Simulation summary

DFT-HSE06 gives AlO(OH) (Pmn2_1, #31) a calculated energy gap of 7.8 eV.
r2SCAN+rVV10 gives RbW2SbO8 (P2/c, #13) an orientation-averaged dn/dp of 37.03 10⁻³ per GPa, a largest stress-optical coefficient of 42.99 per TPa, a maximum acousto-optic figure of merit M2 for longitudinal waves of 139.1 10⁻¹⁵ s³/kg and a largest Brillouin scattering figure of merit n⁷p²/ρv of 1313.8 10⁻⁹ m² s/kg.
a thermal average over PBEsol's bands (fitted to HSE06's) gives B4 ZnO (carriers: electrons) a m*_cond (electrons, HSE06 bands) of 0.260 m_e.
DFT-r2SCAN predicts that Li3LaMoN4 (I222, #23) has a calculated smallest direct gap of 2.75 eV.
DFT-HSE06 gives NiSiSe (Pca2_1, #29) a calculated energy gap of 0.4 eV.
isotropic Eliashberg theory in PBEsol predicts that Hf2Zn (I4/mmm, #139) has a superconducting Tc within the isotropic approximation to Eliashberg theory of 0.6 K.
DFT-r2SCAN gives LiPdAgSb (F-43m, #216) a net magnetization of 0.0 μB per atom.
DFT-HSE06 predicts that barium monoferrite (BaFe2S4) has a calculated smallest direct gap of 2.66 eV.
DFT-r2SCAN predicts that LiCdIn (Pmma, #51) has a density of 6.25 g cm⁻³, an energy relative to competing phases of 19 meV/atom, a cohesive energy Ec of 1.93 eV atom⁻¹ and a total density of states (TDOS) at EF of 0.28 per eV per atom.
DFT-r2SCAN predicts that K5Na2Se (P-3m1, #164) has a density of 1.16 g cm⁻³, an energy relative to competing phases of 107 meV/atom, a cohesive energy Ec of 1.50 eV atom⁻¹ and a total density of states (TDOS) at EF of 0.50 per eV per atom.
DFT-PBE predicts that PdCuBe2 (Fm-3m, #225) has a density of 7.32 g cm⁻³, an energy relative to competing phases of 18 meV/atom, a cohesive energy Ec of 4.00 eV atom⁻¹ and a total density of states (TDOS) at EF of 0.31 per eV per atom.
r2SCAN+rVV10 predicts that K2TeSe2 (Immm, #71) has a density of 3.97 g cm⁻³, an energy relative to competing phases of 16 meV/atom and a cohesive energy Ec of 2.91 eV atom⁻¹.
DFT-r2SCAN gives YTh3C3O (Pm-3m, #221) a V/N of 18 A^3/atom.
r2SCAN+rVV10 predicts that MgBr2 (I-42d, #122) has a net magnetization of 0.0 μB per atom.
r2SCAN+rVV10, from the Fermi surface predicts that La3P2I (P-3m1, #164) has an average plasma frequency ωp of 2.84 eV.
DFT-r2SCAN predicts that Ba2Pd4Sb2Se (P-3m1, #164) (anion: Se) has a reaction energy for hydrolysis to H2Se of 0.12 eV per H₂O.
DFT-r2SCAN gives Li2GeS3 (Cmc2_1, #36) (remark: without LO-TO splitting) a top zone-centre optical mode of 438 cm-1.
r2SCAN+rVV10 predicts that RbAg3Te2 (C2/m, #12) has an enthalpy of formation of -0.5 eV atom⁻¹.
DFT-r2SCAN predicts that RbZnVO4 (P21/c) has a density of 3.73 g cm⁻³, an energy relative to competing phases of -25 meV/atom and a cohesive energy Ec of 4.92 eV atom⁻¹.
r2SCAN+rVV10 predicts that In3AsSe2S (R3m) has a density of 5.41 g cm⁻³, an energy relative to competing phases of 29 meV/atom and a cohesive energy Ec of 3.36 eV atom⁻¹.
r2SCAN, of the electrons alone predicts that K2PdC2 (P-3m1, #164) has a refractive index of 2.223 and a Δn of 0.965.
GW (G0W0 from r2SCAN) predicts that Hg2SO4 (P2/c, #13) (start: r²SCAN) has a calculated energy gap of 3.9 eV.
linear response in PBEsol predicts that Ni6SbTe2 (I4mm, #107) has an electron-phonon coupling strength of 0.27.
DFT-HSE06 gives Ta2O3F4 (Cmcm, #63) a net magnetization of 0.0 μB per atom.
DFT-PBEsol gives Na3BO3 (Cmc2_1, #36) a V/N of 12 A^3/atom. In experiments on Na3BO3 (P21/c), the volume is 12.18 Å³/atom (diffraction).
DD-RSH-CAM predicts that CaMg2N2 (P-3m1, #164) has a calculated energy gap of 3.7 eV. As measured, it has a band gap of 3.25 eV (powder, optical reflectance).
phonons alone in r2SCAN, at 300 K predicts that LiRhSb (P4/nmm, #129) has a mean free path of conduction electrons at room temperature with the r2SCAN meta-GGA of 3.7 nm.
DFT-r2SCAN gives AgZnF3 (Pm-3m, #221) a dimensionless Fröhlich parameter α (electrons) of 4.89, an electron Fröhlich polaron binding energy E_pol of 158.9 meV, a dimensionless Fröhlich parameter α (holes) of 10.66, a mode-averaged longitudinal polar-optical phonon energy of 30 meV and a clamped-ion dielectric constant ε∞ for polaron modeling of 2.85.
DFT-HSE06 predicts that P4O7 (P1, #1) has a net magnetization of 0.0 μB per atom.
r2SCAN+D4 gives MoO2Br2 (Cc, #9) an enthalpy of formation of -1.4 eV atom⁻¹. In the lab, MoO2Br2 (phase not stated) shows a formation enthalpy of -150.4 kcal/mol, or -1.304 eV/atom (298 K).
isotropic Eliashberg theory in PBEsol gives CaCu5 (P6/mmm, #191) a superconducting Tc within the isotropic approximation to Eliashberg theory of 0.0 K.
DFT-r2SCAN gives Ho2CrO6 (C2/c, #15) an enthalpy of formation of -3.0 eV atom⁻¹.